Cs2CuMnI6 (I4/mmm)
functional: HSE06
magnetization M: 0.40 μB/atom

VCl3 (R-3), sheet, 2 layers
functional: vdW-DF2
magnetization M: 0.50 μB/atom

SrMnZrN<sub>3</sub>, (110) surface slab, film thickness ~9 Å, plane indexed on the ordered lattice, Pb replacing the outermost Sr atoms
functional: r2SCAN
magnetization M: 0.50 μB/atom

LaZrPd<sub>2</sub>Sb<sub>2</sub>, (11-20) surface slab, film thickness ~9 Å, plane indexed on the ordered lattice, Ce replacing the outermost La atoms
functional: PBEsol
magnetization M: 0.15 μB/atom

NpO<sub>2</sub> (Fm-3m, #225)
functional: LDA (VWN)
magnetization M: 1.00 μB/atom

Gd2O3, (11-20) film, about 7 Å thick, with Ga for the outermost Gd
functional: PBEsol
magnetization M: 1.40 μB/atom

MnFeB<sub>2</sub> (I4<sub>1</sub>md, #109)
functional: SCAN+rVV10
magnetization M: 0.97 μB/atom
experimental value: MnFeB2 (alloy, Pnma): saturation moment per atom 0.6816 μB (magnetometry)

RuCo2Ni2RhAl6 (Pmm2)
functional: PBEsol
magnetization M: 0.06 μB/atom

Mn3N (P-6m2), (11-20) surface, 5.1 Å film
functional: PBEsol
remark: doubtful
magnetization M: 0.29 μB/atom

Mn<sub>3</sub>Cu<sub>4</sub>Ge<sub>2</sub>(10-10) slab (P-62m, #189), 17.9 Å thick film
functional: HSE06
magnetization M: 1.33 μB/atom

quaternary Heusler MnRhCoSn(110) slab (F-43m, #216), 8.6 Å thick film
functional: LDA
magnetization M: 1.14 μB/atom

Hf<sub>2</sub>VSnS<sub>8</sub> (P2/m, #10), 2D form, number of layers: 2
functional: HISS
magnetization M: 0.08 μB/atom